{"formula": "permingeatite (Cu3SbSe4)", "case": "Pt substitutional on Sb (Pt_Sb), 1 out of 4", "xc": "r²SCAN+D3(BJ)", "density of states within about 0.4 eV of the Fermi level [states/eV per atom]": 0.367}
{"formula": "ZrNbO4", "sg": "C2/m", "case": "(001) surface, 12.8 Å film", "xc": "DFT (r2SCAN)", "remark": "doubtful: a missing or small moment may come from starting with too little spin, or none", "surface energy [J/m2]": 0.86}
{"formula": "LaCuZnGa2", "sg": "I-4m2, no. 119", "case": "(100) surface plane, 6.4 Å thin film", "xc": "BEEF-vdW", "work function [eV]": 3.87}
{"formula": "Ag2HgGeS2Se2", "sg": "Fmm2, no. 42", "case": "Bi substitutional on Se (Bi_Se), 1 out of 8", "xc": "PBEsol+D3(BJ)", "remark": "doubtful: it includes the strain energy of another functional's geometry", "substitution energy [eV]": 0.99}
{"formula": "trirutile zinc tantalate", "case": "Ru substitutional on Zn (Ru_Zn), 1 out of 4", "xc": "DD-r²SCANH", "calculated widest gap near the Fermi level [eV]": 2.665, "calculated gap between filled and empty levels [eV]": 2.665, "observed": "undoped ZnTa2O6 (Pbcn): band gap 4.36 eV"}
{"formula": "Hf2TiS5Se", "case": "neutral Se-on-S antisite defect (Se_S) (site 2 of 5) in a sheet, 27-atom supercell", "xc": "DFT (r2SCAN)", "ionization energy [eV]": 6.26}
{"formula": "Li3SbO4 (lithium orthoantimonate)", "sg": "P2/c, no. 13", "xc": "DFT-LDA", "volume [Å³/atom]": 9.3, "observed": "volume 9.49 Å³/atom (293 K, diffraction)"}
{"formula": "ZnCdSSe", "sg": "Pmm2", "case": "Zn-site B (site 2 of 3), 1 in 6", "xc": "WC", "remark": "doubtful: the k-mesh, or the interpolation on it, may be too coarse", "net spin moment of the cell [μB]": 0.465, "largest spin moment on one atom [μB]": 0.138}